Simulation summary

| crystal | symmetry | case | lab value | method | formation energy [eV/atom] |
|---|---|---|---|---|---|
| ScMg2SbO6 | R3, no. 146 | - | - | HSE06 hybrid DFT | -2.59 |
| TaSi2P2 | R3m, no. 160 | - | - | r2SCAN meta-GGA | -0.30 |
| tetragonal YOCl | P4/nmm, no. 129 | - | formation enthalpy -1020 kJ/mol (powder, 298 K, oxide melt drop solution calorimetry) | vdW-DF3-opt2 | -3.36 |
| Ni4Li2GeSi | P4/mmm, no. 123 | - | - | r2SCAN meta-GGA | -0.40 |
| BaSeO3 | Pnma, no. 62 | without spin polarization | BaSeO3 (P21/m): formation enthalpy -1040.6 kJ/mol, or -2.157 eV/atom (single crystal, 298 K) | r2SCAN meta-GGA | -2.04 |
| YPd2Be2 intermetallic | I4/mmm, no. 139 | - | - | r2SCAN meta-GGA | -0.60 |
| antiperovskite Sc3InN | Pm-3m | - | - | r2SCAN meta-GGA | -1.27 |
| yttrium copper germanide (YCu2Ge2) | I4/mmm, no. 139 | - | - | r2SCAN meta-GGA | -0.55 |
| Re3Zr3Si2B | P-62m, no. 189 | - | - | DFT (PBEsol) | -0.73 |
| CdOHBr | C2/m, no. 12 | - | - | r2SCAN+rVV10 | -1.17 |
| Zn2P2Se6 | R-3 | - | - | rev-vdW-DF2 | -0.28 |
| Ge2SeBr2 | Pmn21, no. 31 | - | - | r2SCAN+rVV10 | -0.37 |
| cubic perovskite AgMgF3 | Pm-3m | - | - | HSE06 hybrid DFT | -2.65 |
| CaNiCu4 intermetallic | P-6m2, no. 187 | - | - | r2SCAN meta-GGA | -0.12 |
| Li3IrPd intermetallic | R-3m, no. 166 | - | - | r2SCAN meta-GGA | -0.27 |
| lanthanum rhodium germanide (LaRhGe3) | I4mm, no. 107 | - | - | r2SCAN meta-GGA | -0.80 |
| VRuSi | Pnma | - | - | DFT (PBE) | -0.48 |
| 1T-NbTe2 | P-3m1 | - | - | r2SCAN+rVV10 | -0.51 |
| scandium sulfide (Sc5S6) | C2/m, no. 12 | - | - | r2SCAN meta-GGA | -2.22 |
| ordered Sb2Te1.5Se1.5 | Cm, no. 8 | - | - | rev-vdW-DF2 | -0.20 |
| LiBeAs | P4/nmm | - | - | HSE06 hybrid DFT | -0.57 |
| SrTlPb intermetallic | P63/mmc, no. 194 | - | - | r2SCAN meta-GGA | -0.41 |
| thallium tungsten molybdenum oxide (Tl4WMoO8) | P1, no. 1 | - | - | r2SCAN+rVV10 | -1.72 |
| YPt3H3 | P63/mmc | - | - | r2SCAN meta-GGA | -0.61 |